InGaN2 (P3m1) (-1.2% biaxial strain in the (0001) plane) was studied in GLLB-SC, where its computed band gap equals 1.1 eV. Experiment gives In0.5Ga0.5N (alloy, wurtzite, P63mc) a band gap of 1.75 eV (film, 295 K, optical absorption).

wakefieldite (yttrium orthovanadate) was studied in PBEsol, where its volume equals 13 Å³ per atom. As measured, YVO4 (I41/amd) has a volume of 13.28 Å³/atom (diffraction).

Within r2SCAN, Hf2Pd (I4/mmm) (-1% biaxial strain in the (001) plane) is found to have a resistivity times mean free path, ρλ (in the basal plane) of 12.09 10⁻¹⁶ Ω m², a resistivity times mean free path, ρλ (along c) of 11.60 10⁻¹⁶ Ω m², an energy relative to the unstrained cell of 2.504 meV/atom and a mean in-plane stress, positive in tension of -1.572 GPa.

cubic zinc sulfide was studied in optB88-vdW, where its computed band gap equals 2.0 eV. Measurements on it find a band gap of 3.66 eV (β).

zinc blende aluminum phosphide (F-43m) (at 1.5 GPa) was studied in PBE, where its computed smallest direct gap equals 3.241 eV. Experiment gives AlP (zincblende, F-43m) at ambient pressure a smallest direct gap of 3.62 eV (300 K, excitonic gap, photoluminescence).

AgCl4K3 (Pm-3m) was studied in PBEsol (remark: doubtful: the cell and its end members may not have kept one structure), where its energy of mixing from AgCl and KCl in the Fm-3m structure equals 66.07 meV/atom.

zinc blende beryllium selenide (F-43m) was studied in LDA, where its shear modulus (Hill average) equals 56.18 GPa, its Young's modulus (Hill average) equals 137.8 GPa, its elastic constant C11 equals 137.6 GPa, its elastic constant C12 equals 56.92 GPa, its elastic constant C44 equals 70.15 GPa and its highest zone-centre vibration of the computed cell equals 620.2 cm⁻¹.

Within optB88-vdW, cubic SrF2 (Fm-3m) is found to have a volume of 17 Å³ per atom. In the lab, it shows a volume of 16.26 Å³/atom (diffraction).